DFT results

Crystal; Symmetry; Case; Method; Remark; Result; experimental value
MgGeO2; P4mm; -; PBE+D3(BJ); -; orientationally averaged effective hole mass (harmonic average) 1.367 m_0; -
Ge2SiN4; Cc; +2.25% shear strain between [010] and [001]; optB88-vdW; doubtful; orientationally averaged effective hole mass (harmonic average) 1.432 m_0; -
Na2Hf2O5; P4/mmm; -; GGA-PBE; -; formation enthalpy -2.72 eV per atom; -
Mg3P2; P-3m1; biaxial ε∥ = +0.5%, (0001) plane; GGA-PBEsol; without LO-TO splitting; highest phonon wavenumber at q = 0 (without LO–TO splitting) 333 cm-1; -
NiVP; F-43m; -; GGA-PBEsol; without LO-TO splitting; highest phonon wavenumber at q = 0 (without LO–TO splitting) 294 cm-1; -
GaGeSiO6; P2; -1.5% biaxial strain in the (010) plane; DFT-LDA; -; cell volume per atom 15.9 Å^3/atom; -
Sn3Ni2Fe; Cmmm; -; GGA-PBEsol; -; cell volume per atom 16.7 Å^3/atom; -
Al2AsSb; Cm; (100) in-plane biaxial strain of +1.6%, no out-of-plane cell relaxation; GGA-PBEsol; -; calculated lowest direct band-gap energy E_dir 0.460 eV; -
CdYCsSe3; Cmcm; +1.2% shear deformation between [010] and [001]; HSE06@PBE; -; calculated band-gap energy 3.07 eV; CdYCsSe3 (Cmcm): optical gap 2.54 eV (for light along the 11.1 Å axis, at an unstated temperature, by optical absorption, on a single crystal)
W2ZnCdO8; P2; biaxial ε∥ = -3%, (001) plane; GGA-PBE; -; calculated lowest direct band-gap energy E_dir 2.864 eV; -
Ni2Pt2GeSi3; Pm; (001) in-plane biaxial strain of +1.6%, no out-of-plane cell relaxation; GGA-PBEsol; -; calculated band-gap energy 0.00 eV; -
rock-salt YSb; -; -; GGA-PBE; -; "electronic density of states near the Fermi level (within about 0.2 eV) 0.145 states/eV per atom; polarization-averaged intraband plasma energy 2.485 eV; ρ0λ averaged over transport directions 57.55 10⁻¹⁶ Ω m²"; -
cubic double perovskite MoZnSr2O6; -; -; LAK; -; conduction-band effective mass 1.70 m_0; -
Ni2PI; P-6m2; -; vdW-DF-cx; -; "second-order elastic constant C13 73.58 GPa; second-order elastic constant C33 135.5 GPa; second-order elastic constant C44 9.60 GPa"; -
Pb3S2Se; P-3m1; +1.5% strain applied along the [11-20] axis; GGA-PBEsol; -; "total energy per atom referenced to zero strain 1.063 meV atom⁻¹; uniaxial stress (tension positive) 0.893 GPa"; -
Ga2YBN4; P3m1; keeping the ScGa2BN4 lattice; GGA-PBE; -; orientationally averaged effective hole mass (harmonic average) 0.650 m_0; -
Hf3S4Se2; P-3m1; (0001) in-plane biaxial strain of +1.5%, no out-of-plane cell relaxation; PBE+D3(BJ); -; "mean nearest-neighbour (NN) spacing 2.577 Å; shortest center-to-vertex distance in the Se coordination polyhedron 2.677 Å; longest Se–X distance (X = first-shell neighbor) 2.677 Å"; -
NbBiSr2O6; Amm2; -; r²SCAN; -; conduction-band effective mass 0.84 m_0; -
Ga2NiMnSc; P4/nmm; -; GGA-PBE; -; "a-axis length 3.804 Å; c 10.91 Å"; -
GaIn3SbP3; R3m; -; DFT-LDA; doubtful: the gap is so narrow that the bands may be crossed or inverted; calculated lowest direct band-gap energy E_dir 0.070 eV; -
ScLuSi2S7; C2; at a pressure of 8 GPa; r²SCAN; -; orientationally averaged effective hole mass (harmonic average) 0.561 m_0; -
Nb5HfN6; P-6m2; +2.4% strain applied along the [11-20] axis; MACE-MPA-0 (machine-learned potential); -; cell volume per atom 11.1 Å^3/atom; -
MnSe; P63/mmc; biaxial ε∥ = +1.2%, (11-20) plane; GGA-PBE; not the ground state; net spin moment 1.99 μB per atom; -
CdI2-type PtSe2; -; -; r2SCAN+rVV10; "doubtful: it relaxed to a cell whose proportions differ from the given one's by over 8%; without LO-TO splitting"; highest phonon wavenumber at q = 0 (without LO–TO splitting) 227 cm-1; -
Sn2GeC; P-4m2; biaxial ε∥ = +1%, (001) plane; r²SCAN; -; cell volume per atom 22.2 Å^3/atom; -
AuLiTe; Fddd; under uniaxial strain of +3% in the [010] direction, other dimensions fixed; GGA-PBE; -; "total energy per atom referenced to zero strain 2.173 meV atom⁻¹; uniaxial stress (tension positive) 0.939 GPa"; -
ZrCuPb2; P4/nmm; +2.4% biaxial strain in the (001) plane; MACE-MPA-0 (machine-learned potential); -; cell volume per atom 22.4 Å^3/atom; -
GaIn3; Cmmm; at a pressure of 4 GPa; DFT-LDA; -; cell volume per atom 21.6 Å^3/atom; -
FeNi; P4/mmm; +2.25% shear deformation between [001] and [110]; GGA-PBE; -; "electronic density of states near the Fermi level (within about 0.2 eV) 1.154 states/eV per atom; spin polarization near EF -57.66 %; maximum atom-resolved spin moment 2.517 μB; total energy per atom referenced to zero strain 1.371 meV atom⁻¹; σ_shear 1.789 GPa"; unstrained Fe0.5Ni0.5 (alloy, Fm-3m): ordered moment 2.54 μB (single crystal, for Fe, 300 K, disordered, neutron scattering)
SnSi3O8; P2/m; -; PW91; -; orientationally averaged effective hole mass (harmonic average) 1.380 m_0; -
TiZrBa2O6; P4/mmm; -; RPBE; -; calculated band-gap energy 2.18 eV; TiZrBa2O6 (alloy, Pm-3m): band gap 3.3 eV (diffuse reflectance)
zinc-blende SiC; -; biaxial ε∥ = -2%, (001) plane; MACE-MPA-0+D3(BJ) (machine-learned potential); -; cell volume per atom 10.1 Å^3/atom; unstrained SiC (F-43m): volume 10.35 Å³/atom (diffraction)